Computed values

At the DFT-PBEsol level, Rh2Pd3(0001) surface (R-3m) shows a surface formation energy of 1.6 J m-2.

According to DFT-r2SCAN, YFeAl (P-62m) has a heat of formation of -0.2 eV per atom.

At the DFT-r2SCAN level, ScIrO4 (P2_1/c) shows a crystal density of 7.46 g/cm3, a decomposition energy (negative if stable) of 29 meV/atom and an energy of cohesion of 5.81 eV per atom.

According to DFT-r2SCAN, Ag3TeSe (R32) has a heat of formation of -0.1 eV per atom.

At the DFT-r2SCAN level, C15 CaAl2 (Fd-3m) shows a volume of 21 Å3/atom. When it is measured, the volume is 21.49 Å³/atom (diffraction).

At the phonons alone in r²SCAN, at 300 K level, RuB4 (Pmmn) shows an electronic mean free path ℓ at room temperature from r²SCAN, with any spin–orbit coupling correction included of 22.4 nm and a phonon contribution to the electrical resistivity at room temperature at the r2SCAN level, with any spin-orbit coupling (SOC) correction included of 24.26 micro-ohm cm.

According to r²SCAN+D4, Cd(C5H3O2N2)(N3) (P21/c) has a min. optical phonon freq. (Γ point) of 30 1/cm, a wavenumber of the highest vibrational mode at the Brillouin zone center with TO–LO splitting of 3205 1/cm and a cross-plane static permittivity ε_s of 4.47.

According to DFT-HSE06, thortveitite (Sc2Si2O7) (C2/m) has a calculated minimum direct energy gap of 6.58 eV.